Computed values

Measurements on BeO (P63mc) find a volume of 6.90 Å³/atom (diffraction).
Task: estimate the PBE result for wurtzite BeO (P63mc, No. 186).
Answer: mean atomic volume 7 Å3/atom

Task: estimate the PBE result for rock-salt SiC (Fm-3m, No. 225) (remark: doubtful: it includes the strain energy of another functional's geometry).
Answer: ΔE (vs. R3m phase) 743.2 meV atom⁻¹

Task: estimate the rev-vdW-DF2 result for Si3C2Ge (P3m1) (at 3 GPa).
Answer: calculated E_g 0.0 eV

Q: What does PBE give for In3Ga3As5Sb (Cm) (+1.5% uniaxial strain along [010])?
A: The strain energy is 1.344 meV atom⁻¹ and the applied uniaxial stress (σ > 0 for tension) is 1.113 GPa.